Simulation summary

Q: What does HSE06 give for a potassium hydride(001) slab in Fm-3m (thickness t = 22.4 Å) (remark: doubtful: the cell, or its vacuum, may be too small for this result)?
A: The computed direct band gap is 4.364 eV.

Q: What does vdW-DF-C09 give for Ga$_{2}$Al$_{2}$P$_{3}$Cl$_{3}$ in C2?
A: The computed direct band gap is 1.264 eV.

Task: estimate the HSE06 result for a Zn$_{2}$STe(11-20) slab in P3m1 (thickness t = 4.0 Å).
Answer: computed direct band gap 3.912 eV

Task: estimate the revTPSS result for a freestanding sheet of tungsten molybdenum telluride (WMoTe$_{4}$) in Cm (N = 2 layers).
Answer: computed direct band gap 0.954 eV

Q: What does HSE06 give for the (001) surface of hexagonal La2O3 in P-3m1 (18.1 Å film)?
A: The computed direct band gap is 5.546 eV.
Experiment gives La2O3 (C-form, Ia-3) an optical gap of 5.6 eV (film, onset of strong absorption, UV absorption edge).

Task: estimate the HSE06@PBE result for α-quartz germanium dioxide in P3$_{2}$21.
Answer: computed direct band gap 5.432 eV
In experiments on it, the band gap is 6.6 eV (hexagonal, quartz type).

Task: estimate the PBEsol result for the (010) surface of ScAl3N4 in Cm (8.0 Å film).
Answer: computed direct band gap 2.507 eV

Q: What does LDA give for cubic Cs3AlF6 in Fm-3m?
A: The computed direct band gap is 6.192 eV.

Q: What does PBE+D4 give for a zinc telluride(10-10) slab in P6$_{3}$mc (thickness t = 12.4 Å)?
A: The computed direct band gap is 0.463 eV.
Experiment gives bulk ZnTe (F-43m) a band gap of 2.39 eV (2 K).

Task: estimate the HSE06@PBE result for the (010) facet of indium gallium aluminum arsenide (In$_{2}$GaAlAs$_{4}$) in Cm (thickness t = 4.2 Å).
Answer: computed direct band gap 2.405 eV

Task: estimate the HSE06@PBE result for a Mg$_{2}$SnZn$_{3}$S$_{3}$Se$_{3}$(10-10) slab in P31m (thickness t = 18.1 Å).
Answer: computed direct band gap 1.936 eV

Task: estimate the LDA result for a Ga$_{3}$P$_{2}$As(010) slab in Imm2 (thickness t = 17.5 Å).
Answer: computed direct band gap 1.343 eV

Task: estimate the BLYP result for a β-tin nitride(0001) slab (thickness t = 8.6 Å) (remark: doubtful: the gap is so narrow that the bands may be crossed or inverted).
Answer: computed direct band gap 0.036 eV
Measurements on bulk Sn3N4 (γ, spinel, Fd-3m) find a band gap of 1.55 eV.

Task: estimate the r²SCAN result for a chalcopyrite copper gallium telluride(110) slab in I-42d (thickness t = 4.3 Å).
Answer: computed direct band gap 1.558 eV
Measurements on bulk CuGaTe2 (chalcopyrite, I-42d) find a band gap of 1.24 eV.

Q: What does r2SCAN+rVV10 give for a freestanding sheet of W$_{2}$SSe$_{3}$ in Pmn2$_{1}$ (N = 2 layers)?
A: The computed direct band gap is 1.456 eV.

Q: What does HSE06@PBE give for the (11-20) surface of MgCdZnTe3 in P3m1 (9.1 Å film)?
A: The computed direct band gap is 2.474 eV.